Simulation summary

Crystal & Symmetry & Case & Theory & Remark & Result & lab value \\
\hline
CaCrMnP2 & I-4m2 & -1.5% biaxial strain in the (100) plane & r²SCAN & doubtful & min. optical phonon freq. at Γ (imag. as negative) 152.1 cm-1 & - \\
trigonal BaSr$_{2}$ZnSi$_{2}$O$_{8}$ & P$\bar{3}$m1 & -0.75% (11$\bar{2}$0) biaxial strain & PBEsol & - & calculated electronic band gap 4.57 eV & - \\
orthorhombic Co$_{3}$Pt$_{3}$Ni$_{2}$ intermetallic & Fmmm & - & r²SCAN & - & E$_{f}$ -0.12 eV/atom & - \\
tetragonal TiRh$_{2}$Al intermetallic & I4/mmm & - & r²SCAN & - & mean atomic volume 14.0 Å³/atom & - \\
orthorhombic SnSi$_{2}$Ge & Imm2 & - & r²SCAN & - & Γ-point frequency of the computational cell's topmost phonon branch 439.9 cm-1; energy relative to the composition-weighted average of SnSi$_{3}$ and SnGe$_{3}$ in their Imm2 forms 9.470 meV per atom & - \\
tetragonal gallium(III) selenide & I4$_{1}$md & - & r2SCAN+SOC & - & mean atomic volume 28.2 Å³/atom & Ga2Se3 (Cc): volume = 24.56 Å³/atom (diffraction) \\
hcp magnesium & - & -3.6% uniaxial strain parallel to [11$\bar{2}$0] & EAM (force field) & - & mean atomic volume 22.2 Å³/atom & unstrained Mg (P63/mmc): volume = 23.24 Å³/atom (diffraction) \\
monoclinic Mg$_{3}$La$_{3}$AlGa$_{2}$Si$_{3}$ & C2 & - & PET-OMat-S (machine-learned potential) & - & min. optical phonon freq. at Γ (imag. as negative) 59.18 cm-1 & - \\
tetragonal TiAuIn$_{2}$ intermetallic & P4/mmm & - & MACE-MPA-0 (machine-learned potential) & - & min. optical phonon freq. at Γ (imag. as negative) 46.86 cm-1 & - \\
MoZn3 & Pm-3m & - & MN15-L & - & average DOS within approximately ±0.2 eV of the Fermi level 0.219 states/eV per atom; mean Fermi velocity ⟨v$_{F}$⟩ 5.334 10⁵ m/s & - \\
Ti4PN2S & P-6m2 & - & LDA & - & E$_{f}$ -1.90 eV/atom & - \\
A15 V$_{3}$Au & Pm$\bar{3}$n & - & vdW-DF3-opt2 & - & average DOS within approximately ±0.2 eV of the Fermi level 1.768 states/eV per atom & - \\
orthorhombic TiNi$_{2}$ intermetallic & Cmcm & - & LDA & - & average DOS within approximately ±0.4 eV of the Fermi level 0.856 states/eV per atom & - \\
LuGaSe2 & Pm & - & r²SCAN & - & E$_{f}$ -1.33 eV/atom & - \\
orthorhombic NaH$_{2}$SI & Pmma & - & mBEEF & - & E$_{f}$ -0.70 eV/atom & - \\
trigonal francium lithium sulfide (FrLi$_{3}$S$_{2}$) & P$\bar{3}$m1 & +1% (10$\bar{1}$0) biaxial strain & r²SCAN & without LO-TO splitting & highest Γ-point phonon frequency 664 cm-1 & - \\
LiF & Fm-3m & - & LDA & - & mean atomic volume 7.7 Å³/atom & volume = 8.17 Å³/atom (diffraction) \\
tetragonal Ba$_{2}$HfS$_{2}$Se$_{2}$ & I4/mmm & +2.4% (001) biaxial strain & HSE06 & - & out-of-plane strain normal to (001) -1.262 % & - \\
rhombohedral gallium aluminum phosphide (Ga$_{3}$Al$_{2}$P$_{5}$) & R3m & - & DD-r2SCANH & - & calculated minimum direct band gap 2.962 eV & - \\
rhombohedral yttrium gallium aluminum arsenide (Y$_{2}$Ga$_{2}$Al$_{3}$As$_{7}$) & R3m & - & PBEsol & - & conduction-band effective mass 0.09 m_e & - \\
Pd & Fm-3m & +1.6% biaxial strain in the (110) plane & r²SCAN & - & bulk resistivity at room temperature 9.9 μΩ·cm & unstrained Pd (Fm-3m): resistivity = 10.5 μΩ cm (electrical conductivity) \\
CdTiTeO6 & P312 & - & HSE06 & - & calculated minimum direct band gap 4.367 eV & - \\
tetragonal titanium tantalum antimonide (TiTaSb) & I4/mmm & - & PBEsol & - & mean atomic volume 19.0 Å³/atom & - \\
trigonal Nb$_{3}$Co$_{2}$Cu intermetallic & P$\bar{3}$m1 & - & PBEsol & - & average DOS within approximately ±0.2 eV of the Fermi level 0.836 states/eV per atom; Voigt–Reuss–Hill shear modulus 54.59 GPa; E$_{Hill}$ 150.2 GPa; second-order elastic constant C$_{11}$ 313.8 GPa; second-order elastic constant C$_{12}$ 155.1 GPa; second-order elastic constant C$_{13}$ 134.8 GPa & - \\